Calculated properties

Formula & Symmetry & Case & experiment & Method & Remark & Result \\
\hline
Zn$_2$SSe & P3m1, No. 156 & - & - & DFT-PBEsol & - & lowest optical phonon at the zone centre (negative if imaginary) 61.07 cm⁻¹ \\
GaAlAsSb & P3m1, No. 156 & -0.8% axial strain in the [0001] direction & - & DFT-PBE & - & lowest optical phonon at the zone centre (negative if imaginary) 49.36 cm⁻¹ \\
GeReS$_2$Se$_2$ & P3m1, No. 156 & - & - & DFT (LDA) & - & net moment 0.10 μB per atom \\
MnPtNi$_6$ & P4/mmm, No. 123 & +1% axial strain in the [110] direction & - & MACE-MPA-0 (machine-learned potential) & - & volume 11.9 Å³ per atom \\
L12 TaRh$_3$ & - & - & a = 3.86 Å (L1_2) & DFT-PBEsol & - & lattice constant a 3.846 Å; density 14.29 g/cm³; mean distance to the nearest neighbour 2.720 Å \\
Al$_3$NPAs & P3m1, No. 156 & - & - & DFT-PBE & - & energy of formation -0.50 eV per atom \\
cubic K3Sb & Fm-3m & - & band gap 1.4 eV (cubic, p-type) & optB88-vdW & - & computed band gap 0.87 eV \\
MoGeSi & I4mm & +3% uniaxial strain along [110] & - & PET-OMAD-S (machine-learned potential) & - & energy relative to the unstrained cell 13.30 meV/atom; uniaxial stress, positive in tension 9.871 GPa \\
GeSi$_5$N$_8$ & Pm, No. 6 & (001) in-plane biaxial strain of +0.75% & - & GFN1-xTB (tight binding) & - & hole mass (harmonic mean over directions) 1.839 m_e; energy relative to the unstrained cell 1.296 meV/atom; mean in-plane stress, positive in tension 2.374 GPa \\
TiVFe2 & P4/mmm & +3.6% uniaxial strain along [001], other dimensions held & - & DFT-PBEsol & - & mean distance to the nearest neighbour 2.497 Å; shortest distance from Ti to its first shell of neighbours 2.569 Å; longest distance from Ti to its first shell of neighbours 2.569 Å \\
EuAl$_4$ & I4/mmm, No. 139 & - & saturation moment per atom 1.36 μB (tetragonal BaAl4-type, single crystal, in a saturating field, 2 K, magnetisation versus field) & DFT-PBEsol & - & net moment 1.39 μB per atom \\
PbZnSSe & P3m1, No. 156 & -0.75% axial strain in the [1$\bar{1}$00] direction & - & vdW-DF2 & doubtful: the gap is so narrow that the bands may be inverted & hole mass (harmonic mean over directions) 0.327 m_e \\
CoRuAl$_2$ & P4/mmm, No. 123 & [001] axis strained by +3%, remaining dimensions unchanged & - & DFT-PBE & - & computed band gap 0.00 eV \\
WNi & P4/mmm & - & - & PET-OMat-S (machine-learned potential) & - & volume 13.4 Å³ per atom \\
In$_2$GaPAs$_2$ & P3m1, No. 156 & - & - & PET-OMat-S (machine-learned potential) & - & lowest optical phonon at the zone centre (negative if imaginary) 40.63 cm⁻¹ \\
Cu$_2$InAlO$_4$ & Imm2, No. 44 & (100) in-plane biaxial strain of -1% & - & DFT-PBE & - & volume 12.1 Å³ per atom \\
WTi$_3$Si$_3$Ge & Pm, No. 6 & (001) in-plane biaxial strain of +1.2% & - & DFT (r2SCAN) & - & lattice constant a 4.952 Å; lattice constant b 3.054 Å; lattice constant c 8.070 Å; density 6.590 g/cm³; mean distance to the nearest neighbour 2.615 Å; shortest distance from Si to its first shell of neighbours 2.583 Å \\
LiAg2SbI6 & P4/m & - & - & PBE+D3(BJ) & - & volume 34.8 Å³ per atom \\
wurtzite indium(III) nitride & P6$_3$mc, No. 186 & - & - & vdW-DF-cx & - & lowest optical phonon at the zone centre (negative if imaginary) 81.15 cm⁻¹ \\
Mo$_4$Cr$_3$N$_7$ & C2/m, No. 12 & - & - & DFT-PBEsol & - & net moment 0.52 μB per atom \\
octalithium stannate & P6$_3$cm, No. 185 & - & - & MACE-MPA-0 (machine-learned potential) & - & elastic constant C44 50.30 GPa; Poisson's ratio (Hill average) 0.255; longitudinal speed of sound in a polycrystal 6.709 km/s; transverse speed of sound in a polycrystal 3.849 km/s; elastic Debye temperature 583.0 K \\
PbGeAs$_2$ & R3m, No. 160 & - & - & rev-vdW-DF2 & - & lowest optical phonon at the zone centre (negative if imaginary) 33.65 cm⁻¹ \\
GeSb2Se4 & - & sheet & - & DFT-PBEsol & doubtful & ionization potential 4.84 eV \\
h-scandium mononitride & - & -1% axial strain in the [0001] direction & unstrained ScN (rock-salt, Fm-3m): smallest direct gap 2.1 eV & DFT-PBEsol & - & computed smallest direct gap 1.058 eV \\